Calculated properties

## niobium diselenide (P6$_3$/mmc, #194), -1% biaxial strain parallel to (0001)
r²SCAN+D3(BJ) results
out-of-plane strain ε$_⊥$ for the (0001) orientation: 0.502 %

## Sc2S3 (Fddd)
mBEEF results
median energy of optical excitations: 5.093 eV

## W$_2$VSnSe$_8$ (P3m1, #156), using the W$_2$VSnS$_8$ cell parameters
PBEsol+DMFT results
computed E$_{gap}$: 0.00 eV

## Zr$_2$AgNiCu$_2$In$_2$ (P-4m2, #115)
HISS results
average DOS within approximately ±0.2 eV of the Fermi level: 0.187 states/eV per atom

## ordered Ge$_{0.5}$Si$_{0.5}$C (R3m, #160), under an applied pressure of 4.5 GPa
GFN1-xTB (tight binding) results
average DOS within approximately ±0.2 eV of the Fermi level: 0.197 states/eV per atom

## VAu$_4$ (C2/m, #12), -0.8% biaxial strain parallel to (001)
r2SCAN meta-GGA results
net spin moment: 0.00 μB per atom
measured: unstrained VAu4 (Ni4Mo type, I4/m): saturation moment per atom 0.184 μB

## MnGa2SbO8 (Cmmm)
PET-OMat-S (machine-learned potential) results
remark: without LO-TO splitting
maximum zone-center phonon frequency (no LO-TO splitting): 744 1/cm

## C12H10S2 (P21/c)
HSE06+D3 results
density: 1.324 g cm⁻³
average nearest-neighbor distance ⟨d$_{NN}$⟩: 1.198 angstrom
a-axis lattice constant: 9.526 angstrom
b: 5.705 angstrom
unit cell dimension c: 12.39 angstrom
conventional unit cell angle β: 125.6 °

## LiNbRuSi (F-43m, #216)
HSE06 hybrid DFT results
computed E$_{gap}$: 0.86 eV

## Sr$_2$Cr$_2$O$_5$ (Pmmm, #47), alternating spin-up and spin-down (001) planes
r²SCAN-L results
remark: doubtful
average DOS within approximately ±0.2 eV of the Fermi level: 0.481 states/eV per atom
spin polarization around the Fermi energy: -20.75 %
highest spin moment of any atom: 3.012 μB

## indium arsenate (C222$_1$, #20)
SCAN0 results
average volume per atom: 14.6 Å³/atom

## CO2 (Pbcn)
DFT-LDA results
average volume per atom: 11.8 Å³/atom
measured: CO2 (Pa-3): volume 14.82 Å³/atom (150 K, diffraction)

## nevskite (BiSe) (P-3m1), -1.5% uniaxial strain along [1-100]
r²SCAN+D3(BJ) results
mean strain normal to the load axis: 0.569 %

## FeCo$_3$Ni$_{12}$ (P4/mmm, #123)
PBEsol+DMFT results
largest long-lived d-shell local moment in the paramagnetic state: 2.482 μB
maximum equal-time d-shell moment: 2.716 μB

## Be2Mg3Se2Te3 (R3m), +1% biaxial strain in the (0001) plane
SCAN+rVV10 results
computed direct band gap: 1.919 eV

## LuCl3 (Pmmn)
rev-vdW-DF2 results
median energy of optical excitations: 8.411 eV

## PtNi3S6 (R-3), R-3 order with 50% unlike pairs
HSE03 results
remark: doubtful: it includes the strain energy of another functional's geometry
relative energy E$_{rel}$ (reference: R3 ordering): -3.566 meV per atom

## CuScS2 (P-4m2), on the lattice of CuInS2
vdW-DF2 results
computed E$_{gap}$: 1.37 eV
measured: unstrained CuScS2 (P3m1): band gap 2.05 eV (powder, diffuse reflection spectroscopy)

## Hf2ZrTiSe8 (P2), -0.8% biaxial strain in the (100) plane
r²SCAN+D3(BJ) results
average volume per atom: 24.1 Å³/atom

## Al2B3P4As (R3m), -3% biaxial strain in the (0001) plane
DFT-LDA results
computed E$_{gap}$: 0.00 eV

## Li$_3$ScBi$_2$ (P-3m1, #164)
r2SCAN meta-GGA results
formation energy per atom: -0.72 eV atom⁻¹

## ZnHf$_4$In$_5$ (P4/mmm, #123)
HSE06 hybrid DFT results
average DOS within approximately ±0.2 eV of the Fermi level: 0.419 states/eV per atom

## HfTi$_2$PdNi$_3$P$_4$ (Pm, #6), +1% biaxial strain parallel to (001)
DFT (PBEsol) results
average volume per atom: 14.1 Å³/atom

## Au$_3$Ag (I4/mmm, #139)
DFT-LDA results
average DOS within approximately ±0.2 eV of the Fermi level: 0.267 states/eV per atom
mean Fermi velocity ⟨v$_F$⟩: 12.37 10⁵ m/s

## zinc oxide (P3m1, #156), uniaxial strain ∥ [11-20]: +2.4%
HSE06 hybrid DFT results
computed direct band gap: 2.368 eV
median energy of optical excitations: 10.06 eV
measured: unstrained ZnO (P63mc): band gap 3.2 eV (bulk)

## Ni$_3$Mg (I4/mmm, #139), using the Pd$_3$Mg cell parameters
r2SCAN meta-GGA results
net spin moment: 0.43 μB per atom

## Sc$_2$SbO$_2$ (I4/mmm, #139)
r2SCAN meta-GGA results
remark: doubtful: it includes the strain energy of another functional's geometry
formation energy per atom: -2.82 eV atom⁻¹

## SrMoTeO$_6$ (P312, #149), using the SrMnTeO$_6$ cell parameters
DFT (PBEsol) results
remark: doubtful
hole effective mass (harmonic mean over directions): 2.669 m_0

## β-tungsten oxide (W$_{10}$O$_{29}$), +1.2% shear, axes [001] and [010]
r2SCAN meta-GGA results
shortest O–X distance (X in the first shell): 1.745 angstrom

## FeNi$_2$Se$_4$ (C2/m, #12), 120-degree spiral spin configuration
DFT-LDA results
net spin moment: 0.00 μB per atom

## HfAuSi$_2$ (P4/nmm, #129)
DFT (PBEsol) results
formation energy per atom: -0.43 eV atom⁻¹

## HfZr$_2$VN$_4$ (Cm, #8), uniaxial strain ∥ [100]: -1.5%
PET-OMat-S (machine-learned potential) results
E$_{strained}$ − E$_{unstrained}$: 2.390 meV per atom
tension-positive uniaxial stress: -4.565 GPa